Calculated properties

formula & space group & system & method & average volume per atom [Å^3/atom] & expt. \\
\hline
rhombohedral Bi & R-3m & - & DFT (r2SCAN) & 36.7 & volume 35.39 Å³/atom (diffraction) \\
hexagonal Cr$_2$SbTe & P-6m2 & -1.2% biaxial strain in the (0001) plane & DFT (PBEsol) & 19.9 & - \\
orthorhombic ordered W$_{0.6}$Mo$_{0.4}$ & Fmmm & -2% biaxial strain in the (001) plane & PET-MAD-S 1.6 (machine-learned potential) & 15.5 & - \\
orthorhombic ZnSiP$_2$ & Pmn2$_1$ & - & revPBE & 20.2 & - \\
Ni & Fm-3m & - & DFT-LDA & 10.1 & volume 10.94 Å³/atom (diffraction) \\
tetragonal Pb$_6$SnSe$_7$ & I4/mmm & +1% uniaxial strain along [001] & DFT (PBE) & 30.0 & - \\
cubic BaFeO$_3$ & Pm-3m & no spin & DFT (PBE) & 12.0 & BaFeO3 (R3m): volume 13.08 Å³/atom (293 K, diffraction) \\
tetragonal SrCaHf$_2$O$_6$ & P4/mmm & at 6 GPa & DFT-LDA & 12.9 & - \\
tetragonal CaAu$_2$Si$_2$ & I4/mmm & at 6 GPa & DFT (PBE) & 18.4 & CaAu2Si2 (I4/mmm) at ambient pressure: volume 18.70 Å³/atom (diffraction) \\
ilmenite-type NaNbO$_3$ & R-3 & - & DFT (PBEsol) & 12.9 & volume 12.83 Å³/atom (diffraction) \\
rhombohedral TiSi$_6$C$_7$ & R3m & +0.75% biaxial strain in the (0001) plane & MACE-MPA-0 (machine-learned potential) & 11.1 & - \\
Ag12Sn3Sb & Pmm2 & - & DFT (r2SCAN) & 19.0 & - \\
TiO2 & P42/nmc & at 10 GPa & Buckingham (force field) & 9.1 & TiO2 (P42/mnm) at ambient pressure: volume 10.39 Å³/atom (300 K, diffraction) \\
trigonal CaCdZnSe$_3$ & P3m1 & - & MACE-MPA-0 (machine-learned potential) & 30.0 & - \\
Zr2Zn & I4/mmm & - & PET-MAD-S 1.6 (machine-learned potential) & 20.4 & - \\
trigonal Ge$_{11}$Si & P3m1 & - & SevenNet-0 (machine-learned potential) & 23.4 & - \\